compound & space group & system & method & result & measured \\
\hline
VMo & Cmmm & - & MACE-MPA-0 (machine-learned potential) & ΔH$_{f}$ -0.10 eV atom⁻¹ & - \\
NbScO$_{4}$ & Cmmm & - & SevenNet-0 (machine-learned potential) & G$_{VRH}$ 75.65 GPa; E$_{VRH}$ 198.7 GPa; Poisson's ratio from the Hill-averaged bulk and shear moduli 0.314; longitudinal acoustic velocity (polycrystalline average) 7.842 km s⁻¹; polycrystalline transverse sound velocity 4.088 km s⁻¹; elastic Debye temperature θ$_{D}$ 589.3 K & - \\
BiSb & R3m & +4.5% biaxial strain parallel to (11-20), zero out-of-plane strain & DFT-PBEsol & average distance from each atom to its closest neighbor 3.034 Å; minimum first-shell distance around Sb 3.034 Å; first-shell Sb bond distance (max.) 3.644 Å & - \\
SnGe$_{2}$O$_{6}$ & P1 & P1-type order, 67% pairs of dissimilar atoms & optB88-vdW & average volume per atom 14.5 Å^3/atom & - \\
BiSbSTe$_{2}$ & R3m & - & MACE-MPA-0+D3(BJ) (machine-learned potential) & ΔH$_{f}$ -0.28 eV atom⁻¹ & - \\
LuLaO$_{3}$ & P3m1 & - & PBE0@PBE & computed min. direct gap 7.038 eV & LuLaO3 (Pnma): optical gap = 5.6 eV (at an unstated temperature, on a single crystal) \\
SnS$_{2}$ & - & 2D slab & DFT-PBEsol & electron affinity 5.35 eV & - \\
CoRuSi$_{2}$ & P2$_{1}$ & - & DFT-PBEsol & magnetization M 0.18 Bohr magnetons per atom & - \\